Calculated properties

Crystal  Symmetry  Case  Functional  Volume per atom [Å³/atom]  measured
NaH6PO6  P212121  at 2.5 GPa  SevenNet-0 (machine-learned potential)  9.1  NaH6PO6 (P212121) at ambient pressure: volume 9.77 Å³/atom (diffraction)
Si9C7  P3m1  -  rev-vdW-DF2  11.6  -
MnBi2S4  C2/m  spins ferromagnetic  PBEsol  22.5  -
MnRhAu  P4/nmm  -  MACE-MPA-0 (machine-learned potential)  15.8  -
rubidium copper nickel chloride Rb2CuNiCl6  P-3m1  -  MACE-MPA-0 (machine-learned potential)  26.3  -
RbMnBi intermetallic  P4/nmm  -  r²SCAN+rVV10  33.0  -
AgCuIn2 intermetallic  P-6m2  -  BEEF-vdW  20.8  -
K3NaAg2SbBi  P1  -  r²SCAN  33.0  -